Simulation summary

Q: What does revPBE give for WC-type tantalum mononitride?
A: The average volume per atom is 11.0 A^3/atom.
When TaN (P-6m2) is measured, the volume is 10.78 Å³/atom (diffraction).

Task: estimate the rev-vdW-DF2 result for tetragonal ZnSnO<sub>2</sub> [P4mm, tetragonal].
Answer: average volume per atom 17.3 A^3/atom

Q: What does revPBE give for hexagonal CrNiAs [P-62m, hexagonal]?
A: The average volume per atom is 14.2 A^3/atom.
In experiments on it, the volume is 13.09 Å³/atom (diffraction).

Task: estimate the DFT-PBE result for cubic In<sub>4</sub>AsP<sub>3</sub> [P-43m, cubic].
Answer: average volume per atom 27.2 A^3/atom

Q: What does DFT-PBEsol give for YAl2 [Fd-3m]?
A: The average volume per atom is 19.8 A^3/atom.

Task: estimate the PET-OMat-S (machine-learned potential) result for orthorhombic PtPdSi<sub>2</sub> [Pmc2<sub>1</sub>, orthorhombic].
Answer: average volume per atom 15.2 A^3/atom

Task: estimate the PET-OMat-S (machine-learned potential) result for orthorhombic hafnium orthosilicate (HfSiO<sub>4</sub>) [Cmmm, orthorhombic] (uniaxial [001] strain of -0.75%).
Answer: average volume per atom 10.3 A^3/atom
As measured, unstrained HfSiO4 (I41/amd) has a volume of 10.73 Å³/atom (diffraction).

Task: estimate the DFT-r2SCAN result for rock-salt lead(II) telluride [Fm-3m, cubic].
Answer: average volume per atom 34.7 A^3/atom
Experimentally, it has a volume of 33.73 Å³/atom (diffraction).

Q: What does DFT-r2SCAN give for monoclinic TaNSe [P2<sub>1</sub>/c, monoclinic] (uniaxial [010] strain of +1.6%)?
A: The average volume per atom is 14.7 A^3/atom.

Q: What does PBE+D3(BJ) give for tsumoite (bismuth monotelluride) (+1.6% equibiaxial strain in (0001))?
A: The average volume per atom is 34.1 A^3/atom.
As measured, unstrained BiTe (P-3m1) has a volume of 33.94 Å³/atom (diffraction).

Q: What does PBE+D3 give for tetragonal CaIn<sub>2</sub>Si<sub>2</sub> [P4mm, tetragonal] (+2% equibiaxial strain in (001))?
A: The average volume per atom is 28.3 A^3/atom.

Task: estimate the DFT-PBEsol result for orthorhombic CoPtB [Ima2, orthorhombic].
Answer: average volume per atom 10.4 A^3/atom

Q: What does vdW-DF-C09 give for rhombohedral BiRuLa<sub>2</sub>O<sub>6</sub> [R3, rhombohedral] (2.5 GPa)?
A: The average volume per atom is 14.1 A^3/atom.

Task: estimate the DFT-r2SCAN result for PtAgNiAl [Pmmm].
Answer: average volume per atom 14.0 A^3/atom

Q: What does DFT-PBEsol give for monoclinic TaWMo<sub>6</sub> [Pm, monoclinic] (+0.5% equibiaxial strain in (001))?
A: The average volume per atom is 15.7 A^3/atom.

Task: estimate the DFT-PBE result for tetragonal InPS<sub>4</sub> [I-4, tetragonal] (3 GPa).
Answer: average volume per atom 23.0 A^3/atom
As measured, InPS4 (I-4) at ambient pressure has a volume of 23.87 Å³/atom (diffraction).

Task: estimate the PET-OMat-S (machine-learned potential) result for orthorhombic TiTaRuCo [Pmmm, orthorhombic].
Answer: average volume per atom 14.8 A^3/atom

Task: estimate the DFT-PBEsol result for tetragonal Ba<sub>3</sub>Zr<sub>3</sub>In<sub>2</sub>C<sub>2</sub> [P-4m2, tetragonal].
Answer: average volume per atom 24.7 A^3/atom

Q: What does PET-MAD-S 1.6 (machine-learned potential) give for tetragonal CdZn<sub>4</sub>Se<sub>5</sub> [I-4m2, tetragonal] (+2.4% equibiaxial strain in (001))?
A: The average volume per atom is 24.3 A^3/atom.

Task: estimate the DFT-PBEsol result for trigonal YInAlN<sub>3</sub> [P3m1, trigonal] (-2% equibiaxial strain in (0001)).
Answer: average volume per atom 11.4 A^3/atom

Q: What does MACE-MPA-0 (machine-learned potential) give for cubic Ag<sub>2</sub>LiScF<sub>6</sub> [Fm-3m, cubic] (6 GPa)?
A: The average volume per atom is 12.1 A^3/atom.

Task: estimate the MACE-MPA-0 (machine-learned potential) result for fluorite-type strontium fluoride.
Answer: average volume per atom 17.0 A^3/atom
When it is measured, the volume is 15.54 Å³/atom (diffraction).

Task: estimate the MACE-MPA-0 (machine-learned potential) result for hexagonal LuCo<sub>3</sub>B<sub>2</sub> [P6/mmm, hexagonal].
Answer: average volume per atom 10.6 A^3/atom
In experiments on LuCo3B2 (P6/mmm), the volume is 10.77 Å³/atom (diffraction).

Q: What does DFT-PBE give for B2 TiRu [Pm-3m]?
A: The average volume per atom is 14.6 A^3/atom.
In the lab, it shows a volume of 14.42 Å³/atom (diffraction).